formula, symmetry, system, functional, remark, result, measured
orthorhombic Au6 Pd2 Sb1 Sn3, "Pmm2, No. 25", -, DFT (PBEsol), -, ΔEf 0.05 eV/atom, -
alpha-tetrathiafulvalene (C6H4S4), "P21/c, No. 14", -, HSE06+D3(BJ), -, calculated direct band gap 2.183 eV; harmonic average of the effective mass of holes over crystal directions 2.013 mₑ, -
rhombohedral Hg2 S1 Se1, "R3m, No. 160", "R3m site ordering, fraction of unlike pairs = 12%", r2SCAN meta-GGA, -, D_calc 7.624 g cm⁻³; mean NN distance 2.614 Å; lattice parameter a 4.286 Å; c-axis lattice parameter 84.14 Å, -
Y2Pd3ZnSi4, P-4m2, -, PBEsol+SOC, -, electronic DOS in a window of about ±0.2 eV centered on the Fermi energy 0.299 states/eV per atom, -
monoclinic Cd5 Hg3 S7 Te1, "Cm, No. 8", -, PET-OMat-S (machine-learned potential), -, ΔEf -0.42 eV/atom, -
triclinic C8H26Al2N4, "P-1, No. 2", at 1.5 GPa, HSE06+D3(BJ), -, electron effective mass 1.04 mₑ, -
ReO3-type FeF3, "Pm-3m, No. 221", UUDD spin arrangement, DFT (PBEsol), -, magnetization M 0.00 μB per atom, -
tetragonal Br5 Cl1 Cr1 Cs2, "I4mm, No. 107", "collinear AFM, moments changing sign from one (101) plane to the next", r2SCAN meta-GGA, "doubtful: the cells may differ in a second way, such as a distortion that only some of them made, so their differences needn't come from the stated change", maximum local spin moment 2.963 Bohr magnetons; energy difference ΔE relative to the ferromagnetically initialised solution 7.57 meV per Cr atom, -
monoclinic In4 N2 P1 Sb1, "Cm, No. 8", -, rev-vdW-DF2, -, electronic DOS in a window of about ±0.2 eV centered on the Fermi energy 0.222 states/eV per atom, -
CuAg3Au3In5, P3m1, -, AM05, -, electronic DOS in a window of about ±0.4 eV centered on the Fermi energy 0.377 states/eV per atom, -
InMnGe, P4/nmm, -, DFT (PBEsol), -, magnetization M 0.74 μB per atom, -
monoclinic Mo2 S2 Se4 W1, "Cm, No. 8", -, PBE0, -, calculated direct band gap 2.668 eV, -
monoclinic C6H4BrNO, "P21/c, No. 14", -, MACE-MPA-0+D3(BJ) (machine-learned potential), -, average volume per atom 12.5 Å³ per atom, "volume = 12.52 Å³/atom (290 K, diffraction)"
orthorhombic N1 Sn4, "Cmce, No. 64", -, DFT-LDA, doubtful: it includes the strain energy of another functional's geometry, ΔEf 0.13 eV/atom, -
AgCu2Al4, R-3m, at 8 GPa, PET-OMAD-S (machine-learned potential), -, average volume per atom 13.8 Å³ per atom, -
trigonal S2 Se2 W1 Zr1, "P3m1, No. 156", -, LAK, doubtful: it includes the strain energy of another functional's geometry, ΔEf -0.96 eV/atom, -
tetragonal Al1 O1, "P41212, No. 92", at the lattice parameters of GaO, r2SCAN meta-GGA, -, bulk modulus B0 83 GPa, -
rhombohedral Li2 Na1 Rh3 Se6, "R-3, No. 148", -, DFT (PBEsol), -, G_VRH 31.56 GPa; E_VRH 80.73 GPa; C11 134.8 GPa; C12 49.31 GPa; C13 37.92 GPa, -
Sn5Ge2Pb3, R3m, -, DFT-LDA, doubtful, electronic DOS in a window of about ±0.2 eV centered on the Fermi energy 0.235 states/eV per atom, -
Cd3MnTe4, R3m, spins ferromagnetic, r2SCAN meta-GGA, -, maximum local spin moment 4.444 Bohr magnetons, -
tetragonal Cd1 Li2 S4 Sn1, "I-42m, No. 121", -, DFT (PBEsol), -, ΔEf -0.86 eV/atom, -
ZrCo6P4, P-6m2, -, SevenNet-0 (machine-learned potential), -, C44 69.21 GPa; ν (Hill average) 0.357; vL (polycrystal) 6.082 km s⁻¹; shear sound speed (polycrystalline) 2.869 km s⁻¹; θD from elastic constants 425.9 K, -
tetragonal Mn3 Pd1 Sn4 Y2, "P-4m2, No. 115", -, AM05, doubtful: it includes the strain energy of another functional's geometry, ΔEf -0.17 eV/atom, -
MgAgAs-type ErNiSb, -, ε_biax = +2% in the (110) plane, HSE06 hybrid DFT, -, magnetization M 1.00 μB per atom, -
monoclinic C2 Cl4, "P21/c, No. 14", at 2 GPa, B1WC, -, calculated energy band gap 4.69 eV, -
tetragonal C1 Fe2, "I4/mcm, No. 140", -, r2SCAN meta-GGA, -, magnetization M 1.58 μB per atom, "C1 Fe2 (χ, C2/c): saturation moment per atom = 1.17 μB"
Ca8Te3SeH8, C2/m, -, mBEEF, doubtful: it includes the strain energy of another functional's geometry, ΔEf -1.10 eV/atom, -
Pb3Hg3S2Te4, P4mm, -, PET-OMat-S (machine-learned potential), -, average volume per atom 31.0 Å³ per atom, -
rhombohedral Nb2 V2 W1, "R-3m, No. 166", -, MACE-MPA-0 (machine-learned potential), -, average volume per atom 15.9 Å³ per atom, -
monoclinic As2 Sc3 Se1, "C2/m, No. 12", C2/m atomic arrangement, HSE06 hybrid DFT, -, calculated energy band gap 0.00 eV, -
cubic In1 O1 Sc3, "Pm-3m, No. 221", +1% uniaxial deformation along [111], OFR2, -, average volume per atom 17.3 Å³ per atom, -
Zr6N6TeS2, P-31m, -, DFT (PBEsol), -, calculated direct band gap 0.248 eV, -